Calculated properties

| crystal | space group | case | theory | remark | result | measured |
|---|---|---|---|---|---|---|
| CrPd14Ag | P4/mmm | neutral Pd vacancy (site 1 of 5), 32-atom cell | DFT-PBEsol | - | mean outward relaxation of the nearest neighbours around the defect -0.042 Å; maximum change in position of a host atom 0.043 Å | - |
| Y6P5As | C2/m | (010) surface, 11.9 Å film | GAM | - | density of states N(E) averaged over approximately E_F ± 0.2 eV 0.148 states/eV per atom | - |
| TiNbCo4Al2 | P-4m2 | tantalum on the titanium site, 1 in 4 | hybrid DFT (HSE06) | - | density of states N(E) averaged over approximately E_F ± 0.4 eV 0.573 states/eV per atom | - |
| Pb3Zn2S2Te3 | Cm | neutral lead-on-tellurium antisite (site 3 of 3), 30-atom cell, from the pure elements | DFT (r2SCAN) | - | E_f 1.9 eV | - |
| SnGe2 | Cmcm | (001) surface, 3.4 Å film, hydrogen-capped | r2SCAN+SOC | - | calculated minimum direct band gap 0.279 eV | - |
| SnSi2GeSe8 | C2 | - | hybrid DFT (HSE06) | - | calculated electronic band gap 2.6 eV | - |
| GdRu2B2 | Fddd | (001) surface, 9.7 Å film | DFT (r2SCAN) | doubtful: it includes the strain energy of another functional's geometry | specific surface energy 2.2 J/m^2 | - |
| TaNb2CrN2 | P4/nmm | Mn substituting for Cr, 1 in 8 | DFT (r2SCAN) | - | lattice parameter along the a axis 3.070 Å; cell parameter along the c axis 15.48 Å; ⟨d_NN⟩ at the dopant site 1.972 Å; per-atom volume change ΔV/V_0 -0.120 % | - |
| divanadium nitride | P42/mnm | - | DFT (r2SCAN) | - | cell volume per atom 11 Å^3/atom | - |
| wolframite indium tantalate | - | iridium on the tantalum site, 1 in 4 | MS-B86bl | - | total spin magnetic moment of the cell 2 Bohr magnetons; largest on-site spin moment 1.079 Bohr magnetons | - |
| TiTaCo2Al4 | P4mm | neutral cobalt-on-aluminum antisite (next to 4 Co and 4 Ta), 32-atom cell | hybrid DFT (HSE06) | - | density of states N(E) averaged over approximately E_F ± 0.4 eV 0.365 states/eV per atom; degree of spin polarisation around E_F -4.99 %; total spin magnetic moment of the cell 14.93 Bohr magnetons; largest on-site spin moment 2.151 Bohr magnetons | - |
| BaSr3Pd | I4mm | (100) surface, 6.0 Å film | DFT-PBEsol | - | work function Φ 2.4 eV | - |
| Pt2Al3 | P-3m1 | - | vdW-DF-C09 | - | density of states N(E) averaged over approximately E_F ± 0.4 eV 0.185 states/eV per atom | - |
| Te6AsP7 | Pm | - | HSE06+D3(BJ) | - | calculated electronic band gap 0.0 eV | - |
| BaEuTi2O5 | I4mm | - | HSEsol | doubtful: it includes the strain energy of another functional's geometry | mixing enthalpy with respect to P4/mmm Ba2Ti2O5 and P4/mmm Eu2Ti2O5 13.63 meV/atom | - |
| ordered CuIn0.5Al0.5SSe | C2 | (100) surface, 13.8 Å film | DFT (r2SCAN) | - | ionisation energy 5.0 eV | - |
| LaCoNi | P-6m2 | neutral nitrogen interstitial, 24-atom cell | DFT (r2SCAN) | - | degree of spin polarisation around E_F -43.28 %; total spin magnetic moment of the cell 12.29 Bohr magnetons; largest on-site spin moment 1.760 Bohr magnetons | - |
| La2BiO2 | I4/mmm | ruthenium on the bismuth site, 1 in 5 | hybrid DFT (HSE06) | - | density of states N(E) averaged over approximately E_F ± 0.4 eV 0.115 states/eV per atom; degree of spin polarisation around E_F 35.84 %; total spin magnetic moment of the cell 2.015 Bohr magnetons; largest on-site spin moment 2.580 Bohr magnetons | - |
| Sn3PtS5Se3 | Pm | P substituting for S (site 1 of 5), 1 in 10 | M11 | doubtful: the moment doesn't fit the electron count, so bands are partly filled on this k-mesh | calculated largest eigenvalue gap in the neighborhood of the Fermi level 0.714 eV; calculated energy gap between occupied and unoccupied states 0.000 eV; total spin magnetic moment of the cell 0.750 Bohr magnetons; largest on-site spin moment 0.277 Bohr magnetons | - |
| digallium pentatelluride | Cmc21 | - | hybrid DFT (HSE06) | - | calculated electronic band gap 1.2 eV | Ga2Te5 (I4/m): smallest direct gap = 1.36 eV (film, optical absorption corrected for scattering) |
| Zr2Te | C2/m | - | PET-OMat-S (machine-learned potential) | - | cell volume per atom 25 Å^3/atom | - |
| cubic copper chromite | - | neutral interstitial oxygen, 28-atom cell | DFT (r2SCAN) | - | density of states N(E) averaged over approximately E_F ± 0.4 eV 0.362 states/eV per atom; degree of spin polarisation around E_F 99.86 %; total spin magnetic moment of the cell 20 Bohr magnetons; largest on-site spin moment 2.499 Bohr magnetons | - |
| Y2Co2Ga | C2/m | lead on the gallium site, 1 in 6 | BEEF-vdW | doubtful | total spin magnetic moment of the cell 6.14 Bohr magnetons | - |
| WAu | Pm-3m | - | DFT-PBEsol | - | cell volume per atom 16 Å^3/atom | - |
| Y3SbO7 | Cmcm | bismuth on the antimony site, 1 in 4 | DFT (r2SCAN) | - | lattice parameter along the a axis 7.447 Å; lattice parameter b 10.53 Å; cell parameter along the c axis 7.499 Å; mean distance between the dopant and its 6 nearest neighbours 2.076 Å; per-atom volume change ΔV/V_0 1.162 % | - |
| Ta4CoRu7Al4 | P-43m | - | PET-OMat-S (machine-learned potential) | - | formation energy -0.7 eV per atom | - |
| Hf2ZrIrN | Cmcm | (110) surface, 9.3 Å film | hybrid DFT (HSE06) | - | work function Φ 3.5 eV | - |
| tetragonal zircon bismuth vanadate | I41/amd | (100) surface, 3.7 Å film | hybrid DFT (HSE06) | - | calculated minimum direct band gap 4.706 eV | - |
| YPtPdIn | F-43m | - | rVV10 | - | density of states N(E) averaged over approximately E_F ± 0.2 eV 0.486 states/eV per atom; average Fermi velocity 6.977 10⁵ m/s | - |
| ordered Ga0.5Al0.5Sb | C222 | neutral vacancy on the antimony sublattice (site 2 of 2), 24-atom cell, from the pure elements | DFT (LDA) | doubtful: it includes the strain energy of another functional's geometry | E_f 3.3 eV | - |
| PdAg2GaF6 | P-1 | neutral palladium-on-silver antisite, 30-atom cell | DFT (r2SCAN) | - | mean outward relaxation of the nearest neighbours around the defect -0.056 Å; maximum change in position of a host atom 0.339 Å | - |
| Tl2PbHfS4 | C2/c | neutral hafnium-on-lead antisite, 32-atom cell | r2SCAN+rVV10 | doubtful: the moment doesn't fit the electron count, so bands are partly filled on this k-mesh | total spin magnetic moment of the cell 1.333 Bohr magnetons; largest on-site spin moment 0.309 Bohr magnetons | - |